First-principles data

Ag16Cu8NiO4(PO4)7 [P1] / r2SCAN meta-GGA / volume 13 Å³/atom
SrNiF₄ [Cmc2₁, No. 36] / r2SCAN meta-GGA / volume 13 Å³/atom
cobalt tellurite [Pnma, No. 62] / HSE06 hybrid DFT / volume 12 Å³/atom
LaMn₂PN [Cmcm, No. 63] / r2SCAN meta-GGA / volume 16 Å³/atom
beta-Tl3VO4 [Imm2] / HSE06 hybrid DFT / volume 21 Å³/atom
Ba₂SrB₁₈ [P4/mmm, No. 123] / r2SCAN meta-GGA / volume 11 Å³/atom
VFeAs₂ [Pmc2₁, No. 26] / r2SCAN meta-GGA / volume 16 Å³/atom
CaHfSb2 [R-3m] / r2SCAN meta-GGA / volume 28 Å³/atom
CuRuO₄ [Pnc2, No. 30] / r2SCAN meta-GGA / volume 10 Å³/atom
SrB2S4 [P21/c] / r2SCAN+rVV10 / volume 19 Å³/atom; vs experiment: volume = 18.67 Å³/atom (diffraction)
YThIr₂ [Amm2, No. 38] / r2SCAN meta-GGA / volume 22 Å³/atom
Ag2HgGeTe3S [Cm] / HSEsol / volume 29 Å³/atom
GdAl₄ [Imma, No. 74] / r2SCAN meta-GGA / volume 19 Å³/atom
vanadium(III) bromide [R-3, No. 148] / r2SCAN+rVV10 / volume 27 Å³/atom
Mn₅Ga₂Sn [I4/mmm, No. 139] / r2SCAN meta-GGA / volume 15 Å³/atom
ThHg₃ [P6₃/mmc, No. 194] / r2SCAN meta-GGA / volume 25 Å³/atom; vs experiment: volume = 23.94 Å³/atom (diffraction)
Ta₅Ga₂Sn [Fmmm, No. 69] / r2SCAN meta-GGA / volume 17 Å³/atom
Rb₃YF₆ [Fm-3m, No. 225] / r2SCAN+rVV10 / volume 21 Å³/atom; vs experiment: Rb3YF6 (I4/mmm): volume = 20.16 Å³/atom (diffraction)
PuIn₇ [Fm-3m, No. 225] / r2SCAN meta-GGA / volume 26 Å³/atom
CoAlO₃ [P2₁/m, No. 11] / r2SCAN+U+rVV10 / volume 10 Å³/atom
Sr₃Al₂As₄ [C2/c, No. 15] / r2SCAN+rVV10 / volume 27 Å³/atom
Mg₂TeO₅ [C2/c, No. 15] / HSE06 hybrid DFT / volume 11 Å³/atom
Ca₃Lu₄O₉ [R3, No. 146] / r2SCAN+rVV10 / volume 14 Å³/atom
Mg₂WPd₉ [P4/mmm, No. 123] / r2SCAN meta-GGA / volume 15 Å³/atom